Calculated properties

## orange HgI$_{2}$ (I4$_{1}$/amd)
r²SCAN+D3(BJ) results
volume: 41.0 Å³/atom
experiment: volume = 39.68 Å³/atom (diffraction)